Simulation summary

| compound | space group | case | theory | volume [A^3/atom] | measured |
|---|---|---|---|---|---|
| Mn3O10P2 | No. 2 | - | r2SCAN | 11 | - |
| AlBeMnO4 | No. 74 | - | r²SCAN+U | 9 | - |
| H7P3O5Cl2 | P1 | - | r²SCAN+D3 | 14 | - |
| O6RuSr2Ta | No. 12 | - | r2SCAN | 13 | - |
| BiNaTe2 | No. 166 | - | r2SCAN | 33 | - |
| O4Sm2Sr | No. 62 | - | HSE06 | 16 | - |
| Ag2CO3 | No. 15 | - | optB86b-vdW | 13 | Ag2CO3 (P21/m): volume 12.57 Å³/atom (diffraction) |
| Al3EuGaNi | No. 63 | - | r2SCAN | 18 | - |
| CSi2ThTi2 | No. 51 | - | r2SCAN | 17 | - |
| LiCr2F6 | P-31c | - | PBE | 11 | - |
| Yb2VO4 | P42/ncm | - | HSE06 | 12 | - |
| Ba3Fe2O9Te | No. 186 | - | r²SCAN+U | 14 | - |
| BiLi5Mn2P2 | No. 139 | - | r²SCAN+rVV10 | 17 | - |
| TiMo3Sn | R3m | no spin | r2SCAN | 16 | - |
| Ba2Cl2CuO2 | No. 11 | - | r²SCAN+rVV10 | 22 | - |
| O3W | No. 99 | - | r²SCAN+rVV10 | 14 | O3W (P21/c): volume 13.22 Å³/atom (diffraction) |